DFT results

According to PBEsol, Al3P2As in P3m1, no. 156 has a formation enthalpy of -0.52 eV/atom.

According to SevenNet-l3i5 (machine-learned potential), KLaHf2O6 in Amm2, no. 38 has a formation enthalpy of -3.30 eV/atom.

According to PBEsol, Ge7C in P3m1 has a formation enthalpy of 0.35 eV/atom.

At the PBEsol level, double perovskite Sr2VMoO6 (remark: not the ground state; doubtful) shows a formation enthalpy of -2.70 eV/atom.

According to SevenNet-0 (machine-learned potential), L12-ordered Au3Cu has a formation enthalpy of -0.01 eV/atom. As measured, Au3Cu (phase not stated) has a formation enthalpy of -16.1 kJ/mol (298 K).

According to PBEsol, rubidium cadmium bromide (RbCdBr3) in P63mc, no. 186 has a formation enthalpy of -1.35 eV/atom. As measured, RbCdBr3 (Pnma) has a formation enthalpy of -727 kJ/mol (by solution calorimetry).

According to MACE-MPA-0 (machine-learned potential), In2Al4P3As3 in Cm, no. 8 has a formation enthalpy of -0.44 eV/atom.

At the PBE level, Al5P2As2Sb in R3m, no. 160 shows a formation enthalpy of -0.43 eV/atom.

According to MACE-MPA-0 (machine-learned potential), CrMoN2 in R-3m, no. 166 (remark: not the ground state; doubtful: it relaxed to a cell whose proportions differ from the given one's by over 8%) has a formation enthalpy of -0.29 eV/atom.

According to SevenNet-l3i5 (machine-learned potential), Ba2SrZr3O9 in Amm2, no. 38 has a formation enthalpy of -3.22 eV/atom.

At the PET-MAD-S 1.6 (machine-learned potential) level, HfTaWC3 in C2/c shows a formation enthalpy of -0.57 eV/atom.

At the LDA level, chromium(II) selenide (CrSe) in F-43m, no. 216 (remark: doubtful: it includes the strain energy of another functional's geometry) shows a formation enthalpy of 0.05 eV/atom.

At the rSCAN level, C15 CaPt2 in Fd-3m (remark: doubtful: it includes the strain energy of another functional's geometry) shows a formation enthalpy of -0.98 eV/atom.

According to PBEsol, Hf2Si3C5 in P3m1, no. 156 has a formation enthalpy of -0.11 eV/atom.

According to MACE-MPA-0 (machine-learned potential), Nb3Fe3Ga2C2 in P-4m2, no. 115 has a formation enthalpy of -0.14 eV/atom.

According to PBE, Al5PAs2Sb2 in Cm, no. 8 has a formation enthalpy of -0.35 eV/atom.